Calculated properties

According to SCAN+rVV10, Zr₂N₂O (I4/mmm) (remark: doubtful) has a CBM effective mass of 0.37 m0.

According to r2SCAN, Hf6NiBi2 (P-62m) has a density of states within about 0.2 eV of the Fermi energy of 0.561 states/eV per atom.

According to Stillinger-Weber (force field), Cd₃HgS₂Te₂ (Pm) has a Voigt–Reuss–Hill shear modulus of 23.39 GPa, an isotropic Young's modulus in the Voigt–Reuss–Hill (VRH) scheme of 60.43 GPa, a Poisson's ratio νH in the Hill approximation of 0.292, a longitudinal sound velocity vl (polycrystalline) of 3.605 km/s, a polycrystalline shear wave velocity of 1.955 km/s and an elastic Debye temperature θD of 211.2 K.

At the PBE0 level, Pb₂MgMoO₆ (C2/m) shows an absorption edge at α = 10 μm⁻¹ of 3.931 eV, a reflectance at 589 nm of 19.79 %, a n(589 nm) of 2.603, a k (589 nm) of 0.000, a n(193 nm) of 2.587 and a k (193 nm) of 1.218.

At the GAM level, Ga₄N₂PAs (P3m1) (P3m1 atomic arrangement with 40% mixed pairs) shows a density of states within about 0.4 eV of the Fermi energy of 0.074 states/eV per atom.

According to HSE06, YAu2Sn2 (P4/nmm) has an enthalpy of formation of -0.51 eV/atom.

At the MACE-MPA-0 (machine-learned potential) level, La₂TaN₃O (Immm) shows an enthalpy of formation of -1.87 eV/atom.

According to PBEsol, Ru₂RhNi₂Ga₅ (R3̄m) (uniaxial strain ∥ [0001]: +1%) has an average volume per atom of 12.9 Å³ per atom.

At the WC level, Pd2Al (P63/mmc) (on the lattice of Pd2Pb) shows a density of states within about 0.2 eV of the Fermi energy of 0.393 states/eV per atom.

According to evGW0@r2SCAN, Bi3GaS3Te3 (Pm) (+2.4% biaxial strain in the (001) plane) has a calculated band gap of 1.15 eV.

At the HSE06 level, Ti2PSb (P63/mmc) shows an average volume per atom of 17.6 Å³ per atom.

According to PBEsol+SOC, ZrVSe₄ (P2/m) has a total magnetic moment per atom of 0.19 μB per atom.

At the MS-B86bl level, ZrGe₂ (zirconium digermanide) (P6₂22) shows an average volume per atom of 18.0 Å³ per atom. Experimentally, ZrGe2 (Cmcm) has a volume of 17.78 Å³/atom (diffraction).

At the PBEsol level, Sn₅S₂Se₂Te (R3m) (+1.6% isotropic strain within the (101̄0) plane) shows a strain energy of 3.368 meV/atom and an average of the two in-plane principal stresses (tension taken as positive) of 1.279 GPa.

According to SevenNet-l3i5 (machine-learned potential), Be₂Pb₅S₅Se₂ (Cm) has a bulk modulus of 17 GPa.

At the BEEF-vdW level, EuCuAs (P-62m) shows a total magnetic moment per atom of 2.32 μB per atom. In experiments on EuCuAs (hexagonal BeZrSi-type, P63/mmc), the saturation moment per atom is 2.347 μB (single crystal, in a saturating field, 2 K, magnetometry).

According to LDA, MgAgAs-type TiPtGe (uniaxial strain ∥ [110]: +1.5%) has a harmonic average of the effective mass of holes over crystal directions of 0.658 m0, a strain energy of 2.174 meV/atom and a uniaxial stress (tension positive) of 2.813 GPa.

According to PBEsol+SOC, AmOCl (P4/nmm) (+2.25% uniaxial strain along [110], other dimensions held) has a total magnetic moment per atom of 1.89 μB per atom.

At the r2SCAN level, Nb₅Cd (Cmmm) shows an average volume per atom of 18.3 Å³ per atom.

According to HSE06, Lu₃Ru₂Zn₄ (C2/m) has an average volume per atom of 18.6 Å³ per atom.

According to GW (G0W0@r2SCAN), Pb₄STe₃ (R3̄m) has a calculated band gap of 0.78 eV.

According to PBEsol, Ga₄AlBP₆ (P3m1) has a second-order elastic constant C13 of 46.10 GPa, a second-order elastic constant C33 of 201.7 GPa, a second-order elastic constant C44 of 49.59 GPa, a Poisson's ratio νH in the Hill approximation of 0.251, a theoretical Vickers hardness (Hv, empirical model) of 8.286 GPa and a longitudinal sound velocity vl (polycrystalline) of 6.665 km/s.

At the HISS level, In5SiS4 (I4/m) (remark: doubtful: this method may have relaxed the cell to another structure than the given one) shows an average volume per atom of 22.6 Å³ per atom.

At the PBEsol level, InAl₃Sb₃As (P3m1) shows a bulk modulus of 53 GPa.